Crystal & Space group & System & Functional & Remark & Result & experimental value \\
\hline
zinc silicate & P4122, No. 91 & - & DFT-HSE06 & - & computed smallest direct gap 4.58 eV & Zn2SiO4 (willemite, R-3): band gap 5.4 eV \\
TiMo4Ga2 & Pmm2, No. 25 & - & DFT-r2SCAN & - & E_f -0.27 eV per atom & - \\
Ti3Mn2FeN & Fd-3m, No. 227 & - & DFT-PBEsol & - & E_f -0.75 eV per atom & - \\
CuMgCoO3 & P21/m, No. 11 & - & r²SCAN+U & - & E_f -1.64 eV per atom & - \\
anatase-type iridium oxide & - & - & DFT-r2SCAN & - & cell volume per atom 12.1 A^3/atom & IrO2 (P42/mnm): volume 10.68 Å³/atom (diffraction) \\
iron(II,III) oxide & C2/m, No. 12 & - & r²SCAN+U & - & magnetic moment 0.00 μB/atom & Fe3O4 (Fd-3m): saturation moment per atom 0.586 μB (approximate) \\
SrCaRu4As4 & Cmmm, No. 65 & - & DFT-r2SCAN & - & cell volume per atom 18.9 A^3/atom & - \\
TaPt2B & Pnma, No. 62 & - & DFT-r2SCAN & - & E_f -0.54 eV per atom & - \\
Al2O3 & C2/m & - & r²SCAN+U & - & computed band gap Eg 5.95 eV & band gap 7.4 eV (θ) \\
Ca3RuInP4 & C2/m & - & DFT-r2SCAN & - & E_f -1.02 eV per atom & - \\
ZnHfO3 & P63mc, No. 186 & - & DFT-r2SCAN & - & E_f -2.79 eV per atom & - \\
LaMn2N3 & Immm & - & DFT-r2SCAN & - & theoretical density 6.80 g/cc; E_coh 5.11 eV per atom; total DOS at the Fermi energy 0.022 per eV per atom & - \\
Al2IrO6 & P-31m, No. 162 & - & DFT-r2SCAN & - & cell volume per atom 9.2 A^3/atom & - \\
PtIr2O6 & P2/m, No. 10 & - & DFT-r2SCAN & - & E_f -0.83 eV per atom & - \\
Ir3B & R-3c & (01-12) surface & DFT-r2SCAN & - & specific surface energy 2.01 J/m^2 & - \\
Ta9Ir2Cu & P-3c1 & (10-13) surface & DFT-r2SCAN & - & specific surface energy 2.96 J/m^2 & - \\
silver orthovanadate & Pmn21, No. 31 & - & DD-r²SCANH with spin-orbit coupling & - & computed band gap Eg 2.52 eV & - \\
silver antimonate & F-43m, No. 216 & - & r²SCANh & - & magnetic moment 0.00 μB/atom & - \\
MnO & P21/c & - & r²SCAN+U & - & magnetic moment 0.00 μB/atom & - \\
PON & P-6 & - & DD-r²SCANH & - & computed band gap Eg 7.81 eV & - \\
Zn2GeN2 & P1, No. 1 & no spin & DFT-r2SCAN & - & computed band gap Eg 0.00 eV & - \\
ordered Mg0.8Hg0.2O & P21/m, No. 11 & - & r²SCAN+rVV10 & - & computed smallest direct gap 1.14 eV & - \\
ZnMn4O5 & I-4, No. 82 & - & LDA+U & - & turn angle per unit length of the magnetic spiral by the generalized Bloch theorem (GBT) 223 ° per nm & - \\
Y2MnBBi & P2/c, No. 13 & - & r²SCAN+rVV10 & the magnetic order is undecided & max. atomic moment 3.64 μ_B; Js 0.13 T; magnitude of the spin polarization at the Fermi level 2 %; FM stabilisation energy against the most favourable competing order -95 meV per magnetic atom & - \\